Calculated properties

orthorhombic CaGdLuO4 (space group Pnma, No. 62)
functional: an estimate of Ce³⁺'s light (PBEsol ΔSCF and a learned potential's force constants)
estimated Stokes shift of the Ce³⁺ emission: 0.32 eV
estimated FWHM of each of the two Ce³⁺ emission bands at 300 K: 240 meV

monoclinic CaZn(SO4)2 (space group C2/m, No. 12)
functional: an estimate of Ce³⁺'s light (r2SCAN+U ΔSCF and a learned potential's force constants)
estimated Stokes shift of the Ce³⁺ emission: 0.09 eV
estimated FWHM of each of the two Ce³⁺ emission bands at 300 K: 125 meV